DFT-r2SCAN run on CdO8W2Zn (space group P2, No. 3) finished: cell parameter a = 4.855 angstrom, lattice parameter b = 5.854 angstrom, unit cell dimension c = 5.016 angstrom, density = 7.846 g cm⁻³, nearest-neighbor distance averaged over all atoms = 1.893 angstrom, conventional-cell β = 90.98 degrees
DFT-PBE run on CdNaP (space group P63mc, No. 186) finished: GH = 13.05 GPa, Young's modulus (Voigt–Reuss–Hill average) = 34.05 GPa, elastic constant C11 = 90.81 GPa, elastic constant C12 = 42.66 GPa, elastic constant C13 = 4.87 GPa
LAK run on N3Nb2Ta (space group P-3m1, No. 164) (remark: doubtful: it includes the strain energy of another functional's geometry) finished: heat of formation = -1.0 eV per atom
DFT-r2SCAN run on Al4AsP2Sb (space group Pmm2, No. 25), -3% (010) biaxial strain (remark: doubtful) finished: directionally averaged hole effective mass (harmonic mean) = 0.360 mₑ
DFT-PBEsol run on Au3Pd (space group Pm-3m, No. 221), at the lattice parameters of Au3Cu finished: K0 = 223 GPa
DFT-PBE run on N6TaW5 (space group P3m1, No. 156) finished: heat of formation = -0.2 eV per atom
DFT-r2SCAN run on Ga3AlAs4 (space group P3m1) (remark: without LO-TO splitting) finished: top zone-centre optical mode = 371 cm⁻¹
DFT (LDA) run on CeLaTa2Te2 (space group P4mm, No. 99) (remark: doubtful: it includes the strain energy of another functional's geometry) finished: heat of formation = -0.2 eV per atom
MACE-MPA-0 (machine-learned potential) run on GdO3Y (space group P3m1, No. 156) finished: heat of formation = -3.6 eV per atom
DFT-PBE run on Zn2Hg2S3Se (space group R3m) (remark: doubtful: the gap is so narrow that the bands may be inverted) finished: directionally averaged hole effective mass (harmonic mean) = 0.101 mₑ
revPBE run on Hf2N2S (space group Immm, No. 71) finished: heat of formation = -1.7 eV per atom
DFT-PBEsol run on Al2Zn (space group P-3m1, No. 164) (remark: doubtful: the k-mesh, or the interpolation on it, may be too coarse) finished: lowest optical phonon frequency at Γ (imaginary shown as negative) = 92.70 cm⁻¹
MS2 run on CoPdGeSi (space group Pmm2), on the lattice of CoNiGeSi finished: magnetic moment per atom = 0.1 μ_B/atom
DFT-PBEsol run on CdHgZnS3 (space group Imm2) finished: directionally averaged hole effective mass (harmonic mean) = 0.199 mₑ
DFT-PBE run on OPb (space group P63/mmc, No. 194) finished: calculated electronic band gap = 0.0 eV; vs experimental value: OPb (tetragonal alpha-OPb, P4/nmm): band gap = 1.9 eV (optical measurement)
CHGNet 0.3.0 (machine-learned potential) run on O4SnZr (space group Pmn21, No. 31) finished: V/N = 13 A^3/atom